Simulation summary

PBE0 predicts that Y substituting for Hf in monoclinic HfO2 [P21/c] (12.5% Y) has a computed energy gap between occupied and unoccupied states of 0.000 eV. r²SCAN predicts that the (110) surface of Ta2Ni3 [P4/nmm] (4.4 Å film) has an E$_{surf}$ of 2.32 J m-2. HSE06 predicts that a neutral Cu vacancy (site 1 of 3) in trigonal Ti$_{5}$Cu$_{3}$Al$_{2}$ [P3m1] (40-atom supercell, elemental reference states) (remark: doubtful: it includes the strain energy of another functional's geometry) has a formation enthalpy of 1.37 eV. r²SCAN predicts that Al substituting for Cd (site 3 of 3) in Cd3Ga2HfO8 [P1] (1 in 6) has a computed largest spacing between adjacent energy levels near the Fermi level of 1.780 eV and a computed energy gap between occupied and unoccupied states of 0.000 eV. rev-vdW-DF2 gives the (110) facet of tetragonal Ti$_{2}$MoAl [P4/mmm] (t$_{film}$ = 9.1 Å) a workfunction of 4.76 eV. HSE06 predicts that tetragonal MgScHfFe [P4mm] has a computed E$_{g}$ of 0.00 eV. vdW-DF3-opt1 gives Cu2ZnGeS2Se2 [Pmn21, No. 31] a computed smallest direct gap of 0.196 eV. Measurements on Cu2ZnGeS2Se2 (alloy, I-4) find a band gap of 1.69 eV (film, external quantum efficiency edge). PBEsol gives the (100) surface of TlAsSe3 [P21] (19.1 Å film) an ionisation energy of 4.71 eV. PET-OMat-S (machine-learned potential) predicts that orthorhombic TaMn$_{4}$Cr [Amm2] has a K$_{0}$ of 138 GPa. PET-OMAD-S (machine-learned potential) predicts that monoclinic Sc$_{4}$AsTe$_{2}$Se$_{2}$ [C2/m] has a heat of formation of -1.40 eV per atom. PBEsol gives substitutional Ge on the Ni site in L12 Ni$_{3}$Sn (1 out of 24) a substitutional energy of 0.70 eV. PBEsol predicts that tetragonal Zn$_{2}$OS [I$\bar{4}$2d] has a computed largest spacing between adjacent energy levels near the Fermi level of 1.165 eV and a computed energy gap between occupied and unoccupied states of 1.165 eV. In experiments on ZnO0.5S0.5 (alloy), the band gap is 2.6 eV (films by pulsed laser deposition and ALD). PET-MAD-S 1.6 (machine-learned potential) predicts that the (010) facet of monoclinic Cu$_{2}$HgGeSTe$_{3}$ [Cm] (t$_{film}$ = 12.7 Å) has an E$_{surf}$ of 0.42 J m-2. HSE06 predicts that the (001) facet of tetragonal Au$_{2}$Cu [I4/mmm] (t$_{film}$ = 22.9 Å) has a computed E$_{g}$ of 0.00 eV. r²SCAN gives substitutional Fe on the Au site in hexagonal NbAu$_{2}$ [P6/mmm] (1 out of 18) a substitutional energy of 0.67 eV. PET-OMAD-S (machine-learned potential) gives a neutral Pt vacancy (next to 8 Pt and 4 Zn) in tetragonal Pt$_{6}$ZnSb [P4/mmm] (32-atom supercell, elemental reference states) a formation enthalpy of 1.66 eV. MS-PBEl gives a neutral O vacancy (4-fold site) in tetragonal barium metatantalate (BaTa$_{2}$O$_{6}$) [P4/mmm] (calculated in a cell of 36 atoms) (remark: doubtful: the moment doesn't fit the electron count, so bands are partly filled on this k-mesh) a cell spin magnetic moment of 1.481 μB and a maximum spin magnetic moment on a single atom of 0.244 μB. HSEsol gives a 2D sheet of orthorhombic thallium oxychloride (TlOCl) [Pmmn] (thickness 1 layer) an ionisation energy of 8.40 eV. HSE06 predicts that substitutional Bi on the Sb site (8-fold site) in orthorhombic BaCaZnSb$_{2}$ [Cmc2$_{1}$] (1 out of 12) has a computed largest spacing between adjacent energy levels near the Fermi level of 0.546 eV and a computed energy gap between occupied and unoccupied states of 0.546 eV. N12 predicts that tetragonal HfTa$_{3}$Mn$_{2}$Au$_{18}$ [I4mm] has a magnetization M of 0.36 μB/atom. HSE06 predicts that the (010) facet of monoclinic NbVO$_{5}$ [P2$_{1}$/m] (t$_{film}$ = 9.2 Å) has an ionisation energy of 7.68 eV. HSE06 predicts that Hf2Zr2GaSi [C2] has a computed E$_{g}$ of 0.00 eV. rVV10 predicts that monoclinic MnSnSe$_{4}$ [C2/m] has a K$_{0}$ of 39 GPa. HSE06 predicts that the (110) surface of Zr4NbZn5 [P4/mmm] (9.5 Å film) has a computed E$_{g}$ of 0.00 eV.